DFT results

| Crystal | Space group | experiment | Method | Bulk modulus [GPa] |
|---|---|---|---|---|
| Cd1 Ge1 In2 Sb4 | I-42m, tetragonal | - | SG4 | 45 |
| As1 Bi1 Ga1 In1 | P3m1, trigonal | - | PBEsol | 48 |
| Ag1 Au1 Rb2 Te2 | P-6m2, hexagonal | - | PBEsol | 29 |
| MgYPt2 | Fm-3m | - | LDA | 131 |
| K4LiI5 | R-3m | - | PBEsol | 14 |
| BeLi2Br4 | I-42m | - | PBEsol | 14 |
| Al1 Au1 Ca1 | P4/nmm, tetragonal | - | PBEsol | 65 |
| Bi2 O7 Sr2 | Imma, orthorhombic | - | MACE-MPA-0 (machine-learned potential) | 88 |
| Cu4 Mg1 Zr1 | F-43m, cubic | - | EAM (force field) | 109 |
| Ta3 W2 | C2/m, monoclinic | Ta0.6W0.4 (alloy, Im-3m): bulk modulus 237.9 GPa (298 K, ultrasonic pulse superposition) | PBEsol | 250 |
| ordered HgS0.2Se0.8 | I-4, tetragonal | - | PET-OMat-S (machine-learned potential) | 42 |
| Ca1 Ga4 Pt2 Sr1 | Amm2, orthorhombic | - | PET-OMat-S (machine-learned potential) | 63 |